At the TASK level, trigonal W3S2Se2Te2 (P3m1, #156) (0.5 GPa) shows a calculated smallest valence-to-conduction band gap at the same k-point of 1.704 eV.

According to DFT (LDA), Li5PS (P4/mmm) has a calculated band gap Eg of 1.40 eV.

At the mBJ level, triclinic C9H8ClNO3 (P-1, #2) (1.5 GPa) (remark: doubtful) shows a directional harmonic mean hole mass ⟨1/mh*⟩⁻¹ of 6.401 m₀.

At the PBEsol+DMFT level, VMoS2Te2 (R3m) shows a largest lasting magnetic moment of any d shell in the paramagnetic regime of 0.665 μB, a max. instantaneous d moment of 1.929 μB and a mass enhancement m*/m of 1.623.

According to PBEsol+DMFT, MnC18N5H16O4 (P-1) (+4.5% uniaxial strain along [001]) has a calculated band gap Eg of 1.90 eV.

According to hybrid DFT (HSE06), orthorhombic Cs3KPd2H4 (Amm2, #38) has a calculated smallest valence-to-conduction band gap at the same k-point of 1.798 eV.

According to PET-OMat-S (machine-learned potential), monoclinic C3Si7 (Cm, #8) has an average volume per atom of 13.7 Å3/atom.

According to hybrid DFT (HSE06), monoclinic K3MgZn2P3O12 (C2, #5) (remark: doubtful: it includes the strain energy of another functional's geometry) has a ΔHf of -2.39 eV/atom.

At the MACE-MPA-0 (machine-learned potential) level, orthorhombic FeZn2 (Pnma, #62) shows an average volume per atom of 13.3 Å3/atom.

According to hybrid DFT (HSE06), Hf3Al (Pm-3n) has a Poisson's ratio (Voigt–Reuss–Hill average) of 0.266, a polycrystalline longitudinal sound velocity of 4.070 km s⁻¹, a transverse elastic wave velocity in the polycrystal of 2.297 km s⁻¹ and a Debye temperature ΘD from the average sound velocity of 276.4 K.

At the hybrid DFT (HSE06) level, tetragonal Li2TlAsS4 (I-42m, #121) ((100) plane strained biaxially by +1.5%) shows a threshold energy for strong absorption (10 per micrometer) of 3.725 eV, a reflectance R at λ = 589 nm of 16.90 %, an index of refraction at 589 nm of 2.396, an optical constant k at λ = 589 nm of 0.000, an index of refraction at 193 nm of 2.293 and an optical constant k at λ = 193 nm of 1.237.

In experiments on FePd3 (Cu3Au type, Pm-3m), the saturation moment per atom is 1.09 μB (0 K, ordered state). According to DFT (r2SCAN), L12 FePd3 (collinear AFM, moments changing sign from one (001) plane to the next) has a net magnetic moment μ of 0.00 μB/atom.

Measurements on unstrained BaCu2Se2 (Pnma) find a band gap of 1.63 eV (diffuse reflectance). At the GW (G0W0 from r²SCAN) level, orthorhombic BaCu2Se2 ((001) plane strained biaxially by -1.5%) shows a calculated smallest valence-to-conduction band gap at the same k-point of 1.128 eV and a median optical excitation energy of 4.489 eV.

According to G0W0+BSE, tetragonal Ba2ZrGeO6 (P4/mmm, #123) has a reflectance R at λ = 589 nm of 12.38 % and an index of refraction at 589 nm of 2.086.

According to vdW-DF-cx, tetragonal Cs2TiClBr5 (I4mm, #107) has a calculated band gap Eg of 1.41 eV.

At the GFN1-xTB (tight binding) level, orthorhombic B3N2P (Fmm2, #42) shows an average volume per atom of 11.6 Å3/atom.

According to PET-OMat-S (machine-learned potential), orthorhombic In2Al2NSb3 (Pmm2, #25) has a lowest zone-center optical phonon frequency (negative if imaginary) of 40.88 1/cm.

At the HISS level, monoclinic Ni3Ag2PtCu9 (Cm, #8) shows a mean density of states in a window of roughly ±0.4 eV centred on EF of 0.223 states/eV per atom, a spin polarisation in the vicinity of the Fermi level of -3.69 % and a largest single-site spin moment (m_max) of 0.984 μB.

According to PET-OMat-S (machine-learned potential), cubic Mg4La4Al3CdIn4 (P-43m, #215) has a polycrystalline longitudinal sound velocity of 3.649 km s⁻¹, a transverse elastic wave velocity in the polycrystal of 1.768 km s⁻¹ and a Debye temperature ΘD from the average sound velocity of 200.8 K.

As measured, unstrained PtAl2 (Fm-3m) has a density of 7.963 g/cm³ (X-ray). As measured, unstrained PtAl2 (cubic, Fm-3m) has a = 5.922 Å. According to DFT (r2SCAN), fluorite-type PtAl2 (uniaxial strain ∥ [111]: +1%) has an a-axis length of 5.908 Å, a mass density of 8.023 g/cm³, an average nearest-neighbour interatomic distance of 2.555 Å, a shortest bond length from Pt to its first coordination sphere of 2.555 Å, a longest Pt–X distance (X = first-shell neighbor) of 2.568 Å and a mean transverse strain ε_trans of -0.325 %.

According to r²SCAN+rVV10, hexagonal V2GaC (P6_3/mmc, #194) has an average volume per atom of 11.7 Å3/atom.

At the hybrid DFT (HSE06) level, orthorhombic Ta5Ru (Cmmm, #65) (applied [010]–[100] shear of +1.5%) shows a calculated band gap Eg of 0.00 eV.

At the DFT (PBEsol) level, monoclinic SnGe6S2Se5 (C2/m, #12) shows a ΔHf of -0.28 eV/atom.

According to DFT (LDA), monoclinic NaAlSiO4 (C2, #5) has a directional harmonic mean hole mass ⟨1/mh*⟩⁻¹ of 7.672 m₀.

At the DFT (PBEsol) level, rhombohedral In2Al5P3Sb4 (R3m, #160) shows a ΔHf of -0.17 eV/atom.

According to HLE16, monoclinic BaCuNiF6 (C2, #5) has a net magnetic moment μ of 0.33 μB/atom.

At the DFT (LDA) level, Y2HgAl (P4/mmm) shows an average volume per atom of 23.0 Å3/atom.

At the rVV10 level, RuF2I2 (Cmmm) (remark: not the ground state) shows a B0 of 34 GPa.

In the lab, C20H20S2 (P-1) shows a volume of 10.03 Å³/atom (300 K, diffraction). At the rVV10 level, triclinic C20H20S2 (P-1, #2) shows an average volume per atom of 9.3 Å3/atom.

At the SCAN+rVV10 level, cubic LaSb (F-43m, #216) shows an E − E(Pm-3m) of 311.1 meV atom⁻¹.

According to hybrid DFT (HSE06), tetragonal Cu2ZnVS4 (I-4, #82) has a net magnetic moment μ of 0.12 μB/atom.

As measured, unstrained TiPd (Pm-3m) has a volume of 16.08 Å³/atom (diffraction). According to SOGGA, B19 TiPd (uniaxial strain ∥ [001]: -0.5%) has an average volume per atom of 14.9 Å3/atom.